Simulation summary

evGW@r2SCAN run on SnWO5 [C2], ε = +3% along [010], all other strain components zero finished: calculated electronic band gap = 4.67 eV
PET-MAD-S 1.6+D3(BJ) (machine-learned potential) run on ZnHg3Se2Te2 [Cmm2] (remark: without LO-TO splitting) finished: highest-frequency Γ mode without LO–TO splitting = 204 1/cm
r2SCAN run on CaCoNiSiGe [P4mm] finished: density = 5.528 g/cm3, mean NN distance = 2.438 angstrom, unit-cell parameter a = 3.950 angstrom, c = 19.90 angstrom, ⟨d_NN⟩ (Ni site, 4-fold coordination) = 2.305 angstrom
r2SCAN run on PtMoO4 [Pnc2] finished: density = 8.378 g/cm3, mean NN distance = 1.896 angstrom
r2SCAN+rVV10 run on CrNb3C2N2 [P3m1] finished: density of states N(E) averaged over approximately E_F ± 0.2 eV = 0.303 states/eV per atom
r2SCAN run on Sr2YFeO6 [Fm-3m] (remark: doubtful) finished: directional harmonic mean hole mass ⟨1/m_h*⟩⁻¹ = 1.345 m_0
CHGNet 0.3.0+D3(BJ) (machine-learned potential) run on In7GaSe4S4 [P3m1], at p = 1 GPa finished: cell volume per atom = 25.7 Å³/atom
r2SCAN run on SrRh2SiGe [Fmm2], Fmm2 ordering finished: density of states N(E) averaged over approximately E_F ± 0.4 eV = 0.317 states/eV per atom, energy difference ΔE with respect to the I4mm ordered configuration = -0.564 meV/atom
HSE06 run on YSiNO2 [Imma] finished: cell volume per atom = 9.4 Å³/atom [experiment: YSiNO2 (Cmcm): volume 12.95 Å³/atom (diffraction)]
HSE06@PBE run on HfZr3S8 [C2/m] finished: calculated electronic band gap = 1.86 eV
PBEsol run on BaCuSeF [P4/nmm] finished: cell volume per atom = 19.6 Å³/atom
MS-PBEl run on Hf5Mo4Fe [P4/mmm] finished: density of states N(E) averaged over approximately E_F ± 0.2 eV = 1.299 states/eV per atom
r2SCAN run on HfNi7 [P-6m2] finished: magnetic moment per atom = 0.27 μB per atom
PET-OMAD-S (machine-learned potential) run on Cd2Zn3S4Te [R3m] finished: min. optical phonon freq. at Γ (imag. as negative) = 24.10 1/cm
r2SCAN+D3(BJ)-ATM run on C10H8As3O6V [C2] finished: cell volume per atom = 13.1 Å³/atom
r2SCAN run on distorted 1T-niobium(IV) telluride, ε = +2.25% along [010], all other strain components zero finished: mean NN distance = 2.756 angstrom, distance from niobium to the closest atom in its first coordination shell = 2.678 angstrom, largest Nb–ligand distance in the first coordination shell = 2.937 angstrom
PBEsol run on Pt5Ni [P4/mmm], magnetic moments reversed on every other (001) plane finished: density of states N(E) averaged over approximately E_F ± 0.4 eV = 1.485 states/eV per atom, maximum site-projected spin moment = 0.622 Bohr magnetons
PET-OMat-S (machine-learned potential) run on W4NiRhAl6 [P-3m1] finished: E_f = -0.26 eV atom⁻¹
PBEsol run on TiNbV2Pd12 [I4/mmm] finished: magnetic moment per atom = 0.22 μB per atom
DD-RSH-CAM run on Sr2GeO4 [Ama2] finished: calculated minimum direct band gap = 6.682 eV
PBEsol run on SmO2 [C2/m] finished: ⟨d_NN⟩ (Sm site, 8-fold coordination) = 2.409 angstrom
HSE06 run on rhombohedral bismuth iron oxide, [0001], [11-20] shear strain component = +3.6% finished: magnetic moment per atom = 0.00 μB per atom [experiment: BiFeO3 (perovskite): saturation moment per atom 0.01 μB (in a saturating field, 5 K, weak ferromagnetism of canted antiferromagnet, epitaxial film, SQUID magnetometry)]
HSEsol run on Pd3Ag2 [P4/mmm] finished: calculated electronic band gap = 0.00 eV
r2SCAN+rVV10 run on Hf3ZrSe3Te5 [P3m1], at p = 3 GPa finished: density of states N(E) averaged over approximately E_F ± 0.4 eV = 0.215 states/eV per atom
PBEsol+D3(BJ) run on wurtzite AlN [P63mc], +3% shear strain between [1-100] and [11-20] (remark: doubtful: the result may have an error that comes from the set-up or the analysis) finished: directional harmonic mean hole mass ⟨1/m_h*⟩⁻¹ = 0.690 m_0
MACE-MPA-0 (machine-learned potential) run on Ru5Ir2Ni [R-3m] finished: E_f = 0.35 eV atom⁻¹
r2SCAN run on barium metaniobate [Pmma], -1.6% biaxial strain parallel to (010) finished: largest Ba–ligand distance in the first coordination shell = 2.800 angstrom, out-of-plane strain normal to (010) = 0.404 %
HSE06 run on Hf5C4O [R-3m], on the lattice of Ti5C4O finished: calculated electronic band gap = 0.00 eV
HSE06 run on TiZrSnS6 [R-3], R-3 atomic arrangement with 0% mixed pairs finished: calculated electronic band gap = 1.27 eV
PBEsol run on BaSiP2O8 [C2/m], -0.8% biaxial strain parallel to (001) finished: calculated electronic band gap = 5.54 eV
PBEsol run on ordered Zr0.2Ti0.8N [I4/mmm] finished: density of states N(E) averaged over approximately E_F ± 0.2 eV = 0.409 states/eV per atom, modulus of rigidity (Hill average) = 184.3 GPa, modulus of elasticity (Hill average) = 455.0 GPa, C11 = 519.4 GPa, C12 = 220.7 GPa, C13 = 124.9 GPa
r2SCAN+rVV10 run on CaCoSn2 [P4/nmm], at p = 6 GPa finished: density of states N(E) averaged over approximately E_F ± 0.2 eV = 0.620 states/eV per atom